1. wurtzite cadmium selenide in No. 186: bond-order (force field) volume 27.6 Å3/atom; vs experiment: volume 28.05 Å³/atom (diffraction)
2. C4H9NO4Se in Pc: r²SCAN+D3(BJ) theoretical Eg (direct) 4.327 eV
3. Sc2C2N4O in No. 15: r²SCAN (remark: doubtful) hole effective mass (harmonic mean over directions) 1.506 m_0
4. TaTi4W5 in No. 123: TM volume 16.0 Å3/atom
5. AgRu in No. 166: RPA@r²SCAN (remark: doubtful: it includes the strain energy of another functional's geometry) enthalpy of formation 0.54 eV atom⁻¹
6. Cd6MnTe7 in No. 160: MACE-MPA-0 (machine-learned potential) minimum optical phonon frequency ω_min at the Γ point (imaginary modes negative) 15.68 cm⁻¹
7. Ba4Sr6CoPd in No. 47: MACE-MPA-0 (machine-learned potential) (remark: without LO-TO splitting) highest optical phonon frequency at Γ 137 cm⁻¹
8. ScInCS in P2/m: r²SCAN shortest S nearest-neighbour distance 2.681 angstrom, distance from sulfur to the furthest atom in its first coordination sphere 2.792 angstrom
9. COS in R3m, at 2 GPa: PET-OMat-S+D3(BJ) (machine-learned potential) minimum optical phonon frequency ω_min at the Γ point (imaginary modes negative) 148.1 cm⁻¹
10. paraelectric barium monoaluminate, (0001) plane strained biaxially by -1.2%: MACE-MPA-0 (machine-learned potential) volume 15.2 Å3/atom; vs experiment: unstrained BaAl2O4 (P6322): volume 14.88 Å³/atom (diffraction)
11. Sr2BiI in No. 123, at the lattice parameters of Ca2BiI: GGA-PBEsol elastic stiffness constant C13 10.69 GPa, elastic stiffness constant C33 161.4 GPa, elastic stiffness constant C44 8.61 GPa, Voigt-Reuss-Hill Poisson ratio ν_VRH 0.328
12. Au2SnBi in P3m1: r²SCAN lattice parameter a 4.478 angstrom, c-axis length 22.55 angstrom, crystallographic density Dx 12.24 g cm⁻³, ⟨dNN⟩ 2.862 angstrom
13. Mg3Zn3S4Se2 in No. 156, +2% strain along the [1-100] axis, no transverse cell relaxation: LDA theoretical Eg (direct) 1.856 eV
14. KRuO3 in P21/m: r²SCAN volume 14.3 Å3/atom
15. ordered Hf0.25Ti0.75O2 in No. 71, +0.8% axial strain in the [100] direction: r²SCAN volume 11.0 Å3/atom
16. Mn3Ir in No. 139, (001) plane strained biaxially by +2.4%: PBEsol+DMFT theoretical energy gap 0.00 eV; vs experiment: unstrained Mn3Ir (L12 (AuCu3 type), Pm-3m): band gap 0 eV (metallic, no gap)
17. Ta2SnS6 in No. 12: rVV10 lattice parameter a 16.00 angstrom, b lattice parameter 3.549 angstrom, c-axis length 7.600 angstrom, crystallographic density Dx 5.257 g cm⁻³, ⟨dNN⟩ 2.449 angstrom
18. HfWSe4 in No. 10, (001)-plane biaxial strain: +2.25%, cell clamped out of plane: r²SCAN electronic density of states near the Fermi level (within about 0.2 eV) 0.584 states/eV per atom
19. ordered Sn0.4Ge0.6Se in No. 71, (001) plane strained biaxially by +1.5%: PET-MAD-S 1.6 (machine-learned potential) volume 24.9 Å3/atom
20. H4FeNBr3 in P63: LAK net magnetization 0.44 μ_B/atom
21. barium digermanide in No. 164: r²SCAN+D3(BJ) electronic density of states near the Fermi level (within about 0.2 eV) 0.105 states/eV per atom
22. TaRhCoZn in No. 216: GGA-PBEsol electronic density of states near the Fermi level (within about 0.2 eV) 0.729 states/eV per atom, mean Fermi speed 2.656 10⁵ m/s, spin polarization around the Fermi energy 21.21 %, largest atomic spin magnetic moment 0.501 Bohr magnetons
23. ZrCoAs in No. 129: r²SCAN volume 17.7 Å3/atom
24. K2NaSnOF5 in I4mm: GGA-PBEsol volume 15.7 Å3/atom
25. TiPt2Se3Te3 in No. 157: r²SCAN+D3(BJ) enthalpy of formation -0.57 eV atom⁻¹
26. SnPt2S2Se4 in No. 156: HSE06+D3(BJ) (remark: doubtful) theoretical energy gap 0.21 eV
27. Sr2CoO2ClI in No. 107: GGA-PBEsol net magnetization 0.32 μ_B/atom
28. CaNi4In2Sn in R-3m: WC electronic density of states near the Fermi level (within about 0.2 eV) 0.528 states/eV per atom
29. Na2HgMnCl6 in R3, spins alternating (10-11) planes: GGA-PBEsol theoretical energy gap 1.04 eV
30. B5PAs3Sb in No. 160, (0001) plane strained biaxially by -1%: GFN1-xTB (tight binding) me* 0.38 m_0
31. In6PSb5 in No. 25: GGA-PBEsol volume 32.9 Å3/atom
32. MnPd2PtNi4 in No. 123: GGA-PBEsol net magnetization 0.84 μ_B/atom